OFR2 predicts that Rh has an aggregate shear modulus of 168 GPa, a Young's modulus (isotropic average) of 423 GPa, a Poisson's ratio of a randomly oriented polycrystal of 0.259, an elastic stiffness c11 of 461 GPa, an elastic stiffness c12 of 208 GPa and an elastic stiffness c13 of 208 GPa. In experiments on it, the shear modulus is 147 GPa (fcc, 298 K, annealed), the Young's modulus is 379 GPa (293 K, low reliability), the Poisson's ratio is 0.26 (polycrystal, 295 K), the C11 is 413 GPa (fcc, 300 K) and the C12 is 193.5 GPa (single crystal, 300 K).
AM05 predicts that CaGeO3 perovskite [Pnma] has an aggregate shear modulus of 106 GPa, a Young's modulus (isotropic average) of 266 GPa, a Poisson's ratio of a randomly oriented polycrystal of 0.254, an elastic stiffness c11 of 306 GPa, an elastic stiffness c12 of 114 GPa and an elastic stiffness c13 of 106 GPa. As measured, CaGeO3 (Pnma) has a shear modulus of 109 GPa (perovskite, isotropic aggregate).
RPBE predicts that half-Heusler HfNiSn has an aggregate shear modulus of 73.6 GPa, a Young's modulus (isotropic average) of 183 GPa, a Poisson's ratio of a randomly oriented polycrystal of 0.243, an elastic stiffness c11 of 224 GPa, an elastic stiffness c12 of 65.8 GPa and an elastic stiffness c13 of 65.8 GPa. In experiments on HfNiSn (F-43m), the shear modulus is 65.9 GPa (half-Heusler, isotropic polycrystal, printed as c44, RUS), the Young's modulus is 161.1 GPa (half-Heusler, polycrystal, RUS) and the Poisson's ratio is 0.223 (half-Heusler, polycrystal, hot-pressed).
BLYP gives Pt an aggregate shear modulus of 30.2 GPa, a Young's modulus (isotropic average) of 86.3 GPa, a Poisson's ratio of a randomly oriented polycrystal of 0.428, an elastic stiffness c11 of 237 GPa, an elastic stiffness c12 of 180 GPa and an elastic stiffness c13 of 180 GPa. As measured, it has a shear modulus of 63 GPa, a Young's modulus of 167 GPa (thin rod), a Poisson's ratio of 0.39 (298 K), a C11 of 348.7 GPa (single crystal, 300 K, inelastic X-ray scattering) and a C12 of 250.7 GPa (single crystal, 300 K).
r2SCAN+rVV10 gives AlB2-type TiB2 [P6/mmm] an aggregate shear modulus of 269 GPa, a Young's modulus (isotropic average) of 603 GPa, a Poisson's ratio of a randomly oriented polycrystal of 0.119, an elastic stiffness c11 of 682 GPa, an elastic stiffness c12 of 67.1 GPa and an elastic stiffness c13 of 108 GPa. As measured, TiB2 (P6/mmm) has a shear modulus of 259 GPa (hexagonal, average shear modulus), a Young's modulus of 560 GPa (ceramic, >95% dense), a Poisson's ratio of 0.11 (ceramic, hot pressed), a C11 of 690 GPa (hexagonal, single crystal, 298 K), a C12 of 49 GPa (by resonant ultrasound spectroscopy, on a single crystal) and a C13 of 95.25 GPa (single crystal, 300 K).
revPBE predicts that ZrSiS [P4/nmm] has an aggregate shear modulus of 83.8 GPa, a Young's modulus (isotropic average) of 204 GPa, a Poisson's ratio of a randomly oriented polycrystal of 0.216, an elastic stiffness c11 of 247 GPa, an elastic stiffness c12 of 67.4 GPa and an elastic stiffness c13 of 73.9 GPa.
r2SCAN+rVV10 predicts that MgO [Fm-3m] has an aggregate shear modulus of 138 GPa, a Young's modulus (isotropic average) of 326 GPa, a Poisson's ratio of a randomly oriented polycrystal of 0.180, an elastic stiffness c11 of 321 GPa, an elastic stiffness c12 of 94.3 GPa and an elastic stiffness c13 of 94.3 GPa. When it is measured, the shear modulus is 131 GPa (periclase, 298 K, isotropic aggregate (VRH)), the Young's modulus is 332 GPa (298 K, Irtran 5), the Poisson's ratio is 0.184 (rock salt, 293 K, Hill average of single-crystal constants, resonance), the C11 is 297.08 GPa (single crystal, 298 K) and the C12 is 96 GPa.
AM05 predicts that delafossite CoPdO2 [R-3m] has an aggregate shear modulus of 91.0 GPa, a Young's modulus (isotropic average) of 241 GPa, a Poisson's ratio of a randomly oriented polycrystal of 0.324, an elastic stiffness c11 of 334 GPa, an elastic stiffness c12 of 134 GPa and an elastic stiffness c13 of 153 GPa.
LDA gives sillenite-type Bi12GeO20 an aggregate shear modulus of 37.8 GPa, a Young's modulus (isotropic average) of 96.1 GPa, a Poisson's ratio of a randomly oriented polycrystal of 0.270, an elastic stiffness c11 of 141 GPa, an elastic stiffness c12 of 33.9 GPa and an elastic stiffness c13 of 33.9 GPa. Measurements on it find a shear modulus of 32 GPa, a Young's modulus of 82 GPa, a Poisson's ratio of 0.216 (cubic, single crystal, 295 K, Hill average of single-crystal constants, adiabatic, resonance), a C11 of 125 GPa (cubic, single crystal, 298 K) and a C12 of 30.5 GPa (single crystal, 300 K).
r2SCAN predicts that PrAlO3 [R-3c] has an aggregate shear modulus of 127 GPa, a Young's modulus (isotropic average) of 316 GPa, a Poisson's ratio of a randomly oriented polycrystal of 0.244, an elastic stiffness c11 of 376 GPa, an elastic stiffness c12 of 137 GPa and an elastic stiffness c13 of 97.8 GPa.
LAK predicts that rock salt YbSe has an aggregate shear modulus of 41.7 GPa, a Young's modulus (isotropic average) of 99.9 GPa, a Poisson's ratio of a randomly oriented polycrystal of 0.197, an elastic stiffness c11 of 136 GPa, an elastic stiffness c12 of 14.7 GPa and an elastic stiffness c13 of 14.7 GPa.
HSEsol predicts that C15 ZrMo2 has an aggregate shear modulus of 69.9 GPa, a Young's modulus (isotropic average) of 189 GPa, a Poisson's ratio of a randomly oriented polycrystal of 0.355, an elastic stiffness c11 of 297 GPa, an elastic stiffness c12 of 177 GPa and an elastic stiffness c13 of 177 GPa. Experimentally, it has a shear modulus of 66.1 GPa (C15 Laves, polycrystal, corrected for porosity, sample contains 5% Mo, pulse-echo ultrasound).
r2SCAN+D3 predicts that chalcopyrite CuGaSe2 [I-42d] has an aggregate shear modulus of 32.5 GPa, a Young's modulus (isotropic average) of 84.8 GPa, a Poisson's ratio of a randomly oriented polycrystal of 0.307, an elastic stiffness c11 of 99.8 GPa, an elastic stiffness c12 of 59.2 GPa and an elastic stiffness c13 of 60.0 GPa.
r2SCAN+rVV10 gives half-Heusler ZrCoSb [F-43m] an aggregate shear modulus of 88.2 GPa, a Young's modulus (isotropic average) of 221 GPa, a Poisson's ratio of a randomly oriented polycrystal of 0.254, an elastic stiffness c11 of 301 GPa, an elastic stiffness c12 of 74.5 GPa and an elastic stiffness c13 of 74.5 GPa. In experiments on it, the Young's modulus is 207 GPa (half-Heusler, polycrystal, spark plasma sintered, PEM).
revPBE predicts that Ta4AlC3 MAX phase has an aggregate shear modulus of 148 GPa, a Young's modulus (isotropic average) of 365 GPa, a Poisson's ratio of a randomly oriented polycrystal of 0.234, an elastic stiffness c11 of 430 GPa, an elastic stiffness c12 of 146 GPa and an elastic stiffness c13 of 138 GPa. Measurements on it find a shear modulus of 132 GPa (β, 413 MAX phase), a Young's modulus of 324 GPa and a Poisson's ratio of 0.23 (β).
r2SCAN+D4 gives Ni3Sn4 [C2/m] an aggregate shear modulus of 57.3 GPa, a Young's modulus (isotropic average) of 148 GPa, a Poisson's ratio of a randomly oriented polycrystal of 0.289, an elastic stiffness c11 of 208 GPa, an elastic stiffness c12 of 74.2 GPa and an elastic stiffness c13 of 72.7 GPa. Measurements on it find a shear modulus of 50 GPa (293 K, from Young's modulus and Poisson's ratio measured in compression), a Young's modulus of 133.3 GPa (298 K) and a Poisson's ratio of 0.33 (static compression test).
PBE+D3 gives akimotoite (MgSiO3) [R-3] an aggregate shear modulus of 125 GPa, a Young's modulus (isotropic average) of 310 GPa, a Poisson's ratio of a randomly oriented polycrystal of 0.241, an elastic stiffness c11 of 434 GPa, an elastic stiffness c12 of 143 GPa and an elastic stiffness c13 of 77.3 GPa. Experimentally, it has a shear modulus of 132 GPa (akimotoite), a Poisson's ratio of 0.24 (akimotoite), a C11 of 472 GPa (ilmenite structure, 298 K), a C12 of 153 GPa (single crystal, Brillouin spectroscopy at room conditions) and a C13 of 70 GPa (ilmenite structure, 298 K). Experimentally, MgSiO3 (phase not stated) has a Young's modulus of 90 GPa (ceramic).
r2SCAN0 gives Na3Li(SO4)2·6H2O [R3c] an aggregate shear modulus of 16.6 GPa, a Young's modulus (isotropic average) of 42.9 GPa, a Poisson's ratio of a randomly oriented polycrystal of 0.293, an elastic stiffness c11 of 59.0 GPa, an elastic stiffness c12 of 24.0 GPa and an elastic stiffness c13 of 21.3 GPa.
MS2 predicts that MnSiO3 [P2_1/c] has an aggregate shear modulus of 45.5 GPa, a Young's modulus (isotropic average) of 117 GPa, a Poisson's ratio of a randomly oriented polycrystal of 0.289, an elastic stiffness c11 of 135 GPa, an elastic stiffness c12 of 62.1 GPa and an elastic stiffness c13 of 61.9 GPa.
vdW-DF2 predicts that CdTe has an aggregate shear modulus of 11.0 GPa, a Young's modulus (isotropic average) of 29.2 GPa, a Poisson's ratio of a randomly oriented polycrystal of 0.333, an elastic stiffness c11 of 37.9 GPa, an elastic stiffness c12 of 24.7 GPa and an elastic stiffness c13 of 24.7 GPa. In the lab, it shows a shear modulus of 14.2 GPa, a Young's modulus of 37 GPa (zincblende), a Poisson's ratio of 0.4, a C11 of 53.51 GPa (zincblende, 298 K) and a C12 of 36.9 GPa (300 K).
LDA gives Bi12SiO20 [I23] an aggregate shear modulus of 38.0 GPa, a Young's modulus (isotropic average) of 96.8 GPa, a Poisson's ratio of a randomly oriented polycrystal of 0.276, an elastic stiffness c11 of 145 GPa, an elastic stiffness c12 of 35.7 GPa and an elastic stiffness c13 of 35.7 GPa. In the lab, Bi12SiO20 (I23) shows a shear modulus of 33 GPa, a Young's modulus of 84 GPa, a Poisson's ratio of 0.28, a C11 of 129.8 GPa and a C12 of 28 GPa (295 K).
r2SCAN predicts that AlN has an aggregate shear modulus of 134 GPa, a Young's modulus (isotropic average) of 332 GPa, an elastic stiffness c11 of 412 GPa, an elastic stiffness c33 of 387 GPa, an elastic stiffness c44 of 124 GPa and an elastic stiffness c66 of 137 GPa. Experimentally, it has a shear modulus of 137 GPa (ceramic, 298 K), a Young's modulus of 300 GPa (technical ceramic, density 3.0 g/cm3), a C11 of 410 GPa (wurtzite, 300 K), a C33 of 395 GPa (wurtzite), a C44 of 118 GPa (hexagonal, single crystal, 298 K) and a C66 of 135 GPa (wurtzite, 300 K, from (C11-C12)/2).
revPBE+D3 gives Na [Im-3m] an aggregate shear modulus of 3.45 GPa, a Young's modulus (isotropic average) of 9.15 GPa, a Poisson's ratio of a randomly oriented polycrystal of 0.327, an elastic stiffness c11 of 10.2 GPa, an elastic stiffness c12 of 8.1 GPa and an elastic stiffness c13 of 8.1 GPa. In experiments on it, the shear modulus is 2.1 GPa (Voigt-Reuss-Hill average of measured elastic constants), the Young's modulus is 6.8 GPa (bcc, 298 K), the Poisson's ratio is 0.315 (bcc, 90 K), the C11 is 7.59 GPa (bcc) and the C12 is 6.1 GPa (single crystal, 300 K).
RPBE gives Au an aggregate shear modulus of 16.0 GPa, a Young's modulus (isotropic average) of 46.0 GPa, a Poisson's ratio of a randomly oriented polycrystal of 0.437, an elastic stiffness c11 of 134 GPa, an elastic stiffness c12 of 114 GPa and an elastic stiffness c13 of 114 GPa. Experiment gives it a shear modulus of 28 GPa (fcc, polycrystal), a Young's modulus of 80 GPa (fcc, 293 K), a Poisson's ratio of 0.423, a C11 of 192.3 GPa (fcc, 300 K) and a C12 of 163 GPa (fcc, 298 K).
optB88-vdW gives antifluorite Mg2Ge [Fm-3m] an aggregate shear modulus of 44.3 GPa, a Young's modulus (isotropic average) of 103 GPa, a Poisson's ratio of a randomly oriented polycrystal of 0.165, an elastic stiffness c11 of 112 GPa, an elastic stiffness c12 of 21.3 GPa and an elastic stiffness c13 of 21.3 GPa. Experimentally, it has a shear modulus of 46.8 GPa (Voigt average from measured stiffnesses), a C11 of 117.9 GPa and a C12 of 23 GPa (sound velocities).
r2SCAN predicts that Tb3Fe5O12 garnet has an aggregate shear modulus of 76.2 GPa, a Young's modulus (isotropic average) of 199 GPa, a Poisson's ratio of a randomly oriented polycrystal of 0.303, an elastic stiffness c11 of 272 GPa, an elastic stiffness c12 of 116 GPa and an elastic stiffness c13 of 116 GPa.
B3LYP predicts that LaB6 [Pm-3m] has an aggregate shear modulus of 128 GPa, a Young's modulus (isotropic average) of 309 GPa, a Poisson's ratio of a randomly oriented polycrystal of 0.206, an elastic stiffness c11 of 470 GPa, an elastic stiffness c12 of 27.9 GPa and an elastic stiffness c13 of 27.9 GPa. Experiment gives it a Young's modulus of 479 GPa (298 K), a Poisson's ratio of 0.2, a C11 of 453 GPa and a C12 of 18.2 GPa (single crystal, 300 K, sound velocity).
PBE0 gives ZnO an aggregate shear modulus of 47.0 GPa, a Young's modulus (isotropic average) of 127 GPa, a Poisson's ratio of a randomly oriented polycrystal of 0.355, an elastic stiffness c11 of 214 GPa, an elastic stiffness c12 of 122 GPa and an elastic stiffness c13 of 106 GPa. In the lab, it shows a shear modulus of 46.8 GPa (zincite, single crystal, 298 K), a Young's modulus of 127 GPa, a Poisson's ratio of 0.357 (zincite), a C11 of 206 GPa (wurtzite, 298 K), a C12 of 120 GPa (zincite, single crystal, 298 K) and a C13 of 105 GPa (wurtzite).
SCAN predicts that Cu3SbSe4 [I-42m] has an aggregate shear modulus of 23.3 GPa, a Young's modulus (isotropic average) of 62.4 GPa, a Poisson's ratio of a randomly oriented polycrystal of 0.342, an elastic stiffness c11 of 86.6 GPa, an elastic stiffness c12 of 56.0 GPa and an elastic stiffness c13 of 55.8 GPa. Measurements on it find a shear modulus of 19 GPa (298 K), a Young's modulus of 53 GPa (298 K) and a Poisson's ratio of 0.3 (polycrystal, 96.6% dense, 295 K, from measured sound velocities).
rVV10 predicts that villiaumite (NaF) has an aggregate shear modulus of 33.5 GPa, a Young's modulus (isotropic average) of 82.8 GPa, a Poisson's ratio of a randomly oriented polycrystal of 0.237, an elastic stiffness c11 of 113 GPa, an elastic stiffness c12 of 22.0 GPa and an elastic stiffness c13 of 22.0 GPa. Experimentally, it has a shear modulus of 31.16 GPa (NaCl structure, polycrystal, 298 K, Voigt-Reuss-Hill average of single-crystal constants, from single-crystal elastic constants), a Young's modulus of 79.01 GPa (single crystal), a Poisson's ratio of 0.24 (single crystal, 300 K, isotropic average of handbook single-crystal elastic constants), a C11 of 96 GPa (single crystal, 298 K, adiabatic) and a C12 of 22.9 GPa (4.2 K).
PBEsol predicts that cubic perovskite KZnF3 has an aggregate shear modulus of 36.5 GPa, a Young's modulus (isotropic average) of 95.0 GPa, a Poisson's ratio of a randomly oriented polycrystal of 0.302, an elastic stiffness c11 of 136 GPa, an elastic stiffness c12 of 52.0 GPa and an elastic stiffness c13 of 52.0 GPa. In experiments on KZnF3 (Pm-3m), the shear modulus is 39.2 GPa (Voigt average of measured elastic constants), the Poisson's ratio is 0.289 (cubic perovskite, 295 K, Hill average of measured single-crystal elastic constants, ultrasonic pulse), the C11 is 134.5 GPa and the C12 is 52.7 GPa.
r2SCANh gives CeSn3 [Pm-3m] an aggregate shear modulus of 26.9 GPa, a Young's modulus (isotropic average) of 70.5 GPa, a Poisson's ratio of a randomly oriented polycrystal of 0.310, an elastic stiffness c11 of 87.7 GPa, an elastic stiffness c12 of 48.7 GPa and an elastic stiffness c13 of 48.7 GPa. In experiments on it, the Young's modulus is 69 GPa (nanoindentation) and the C11 is 81 GPa.